Calculated properties

LiNdSe2 (space group P3m1) | r2SCAN+rVV10 | volume 27 Å^3/atom
tetragonal BiNiO6Sr2 (space group I4/m, no. 87) | r²SCAN | volume 13 Å^3/atom
tetragonal InPt5Si (space group P4/mmm, no. 123) | r²SCAN | volume 16 Å^3/atom
MgZn2-type Re2Y | r²SCAN | volume 19 Å^3/atom
Rb2Tl2Al3F13 (space group P2/m) | r2SCAN+rVV10 | volume 16 Å^3/atom
monoclinic Co2MgMnO4 (space group P2, no. 3) | r2SCAN+U | volume 10 Å^3/atom
monoclinic BiCdISe2 (space group C2/m, no. 12) | r2SCAN+rVV10 | volume 29 Å^3/atom [observed: volume = 29.18 Å³/atom (293 K, diffraction)]
monoclinic Br2O2TlY (space group P21/m, no. 11) | vdW-DF3-opt2 | volume 24 Å^3/atom
CaCo2Ni3P3 (space group Cmcm) | r²SCAN | volume 13 Å^3/atom
orthorhombic CuEuIn4 (space group Cmcm, no. 63) | r²SCAN | volume 23 Å^3/atom [observed: volume = 23.38 Å³/atom (diffraction)]
tetragonal CoFO3Sr2 (space group I4mm, no. 107) | r2SCAN+rVV10 | volume 13 Å^3/atom
orthorhombic AsCsSe4Zn (space group I222, no. 23) | r²SCAN | volume 35 Å^3/atom
rhombohedral Nb3Se6Tl2 (space group R32, no. 155) | r²SCAN | volume 25 Å^3/atom
orthorhombic Br3FeRb (space group Ibam, no. 72) | r²SCAN | volume 29 Å^3/atom
tetragonal LaSn (space group P4/mmm, no. 123) | GGA-PBE | volume 30 Å^3/atom
hexagonal NaBF4 (sodium fluoroborate) (space group P6222, no. 180) | r²SCAN | volume 14 Å^3/atom [observed: NaBF4 (Cmcm): volume = 12.11 Å³/atom (diffraction)]
beta-NiO(OH) (space group C2/m) | r2SCAN+rVV10 | volume 8 Å^3/atom
tetragonal NpSi2 (neptunium disilicide) (space group I41/amd, no. 141) | GGA-PBEsol | volume 18 Å^3/atom
hexagonal B2Ni3Sc (space group P6/mmm, no. 191) | r²SCAN | volume 10 Å^3/atom
double perovskite Ca2FeO6W | GGA-PBE | volume 12 Å^3/atom
orthorhombic Ag3AsS4 (silver thioarsenate) (space group Pmn21, no. 31) | r²SCAN | volume 23 Å^3/atom [observed: volume = 22.33 Å³/atom (diffraction)]
tetragonal LaLu3S4 (space group I4/mmm, no. 139) | r²SCAN | volume 21 Å^3/atom
orthorhombic BiKMn2O6 (space group Ima2, no. 46) | GGA-PBE | volume 13 Å^3/atom
monoclinic Cr2S4V (space group Cm, no. 8) | r²SCAN | volume 16 Å^3/atom